Simulation summary

Compound  Symmetry  Theory  Average volume per atom [Å3/atom]  experimental value
TaS2  P42/mnm  SevenNet-l3i5 (machine-learned potential)  20.2  TaS2 (Fmm2): volume = 35.06 Å³/atom (diffraction)